In$_2$Al$_2$As$_3$Sb [R3m], +3% [1$\bar{1}$00] uniaxial strain, lateral dimensions fixed; SG4; lowest optical phonon at the zone centre (negative if imaginary) 27.98 cm⁻¹
8H-ZnS; PET-OMat-S (machine-learned potential) (remark: without LO-TO splitting); highest zone-center phonon 328 cm⁻¹; vs experiment: ZnS (F-43m): highest zone-centre phonon = 276.9 cm⁻¹ (inelastic neutron scattering at room temperature)
Lu$_2$Si$_2$O$_7$ [Fd$\bar{3}$m]; MACE-MPA-0 (machine-learned potential); volume 9.9 Å³ per atom; vs experiment: Lu2Si2O7 (C2/m): volume = 12.51 Å³/atom (293 K, diffraction)
In$_2$B$_2$PAs$_3$ [Cm]; mBJ; electron effective mass 0.28 electron masses
TaNi$_5$ [F$\bar{4}$3m], ε_[111] = -2.4%, uniaxial; DFT (PBEsol) (remark: without LO-TO splitting); highest zone-center phonon 478 cm⁻¹
Ga$_2$InAsSb$_2$ [Imm2], ε_[001] = +1.5%, uniaxial; DFT (PBEsol) (remark: without LO-TO splitting); highest zone-center phonon 225 cm⁻¹
InPSSe$_3$ [P1]; PET-OMAD-S+D3(BJ) (machine-learned potential); volume 24.3 Å³ per atom
2H-YCuO$_2$ [P6$_3$/mmc], biaxial ε$_∥$ = -0.5%, (0001) plane; DFT (r2SCAN); volume 15.2 Å³ per atom
LuCuGa [P6$_3$/mmc]; DFT (r2SCAN) (remark: without LO-TO splitting); highest zone-center phonon 227 cm⁻¹
CaCrMnP$_2$ [I$\bar{4}$m2]; hybrid DFT (HSE06) (remark: doubtful: it relaxed to a cell whose proportions differ from the given one's by over 8%); density of states within about 0.2 eV of the Fermi level 0.338 states/eV per atom; spin polarisation near the Fermi level 18.78 %; shear modulus (Hill average) 26.38 GPa; Young's modulus (Hill average) 64.23 GPa; elastic constant C11 133.8 GPa; elastic constant C12 13.39 GPa
CsRbMg$_2$P$_2$ [P4mm]; PBEsol on HSE06 bands+SOC (remark: doubtful: the result may have an error that comes from the set-up or the analysis); hole mobility at 300 K (mean over directions) 15.28 cm²/(V s)
BaAuSn [P$\bar{6}$m2]; hybrid DFT (HSE06); elastic Debye temperature 173.4 K